| formula | symmetry | functional | volume [Å3/atom] | experiment |
|---|---|---|---|---|
| sodium rubidium thallium chloride (NaRb2TlCl6) | R-3, #148 | GGA-PBEsol | 28.9 | - |
| CdZn3Se3Te | P3m1, #156 | r2SCAN+rVV10 | 25.2 | - |
| Si | P21/m | GFN1-xTB (tight binding) | 22.6 | Si (Fd-3m): volume 20.02 Å³/atom (298 K, diffraction) |
| intermetallic Nb3CuAu2Zn6 | Cmmm, #65 | HSE | 15.5 | - |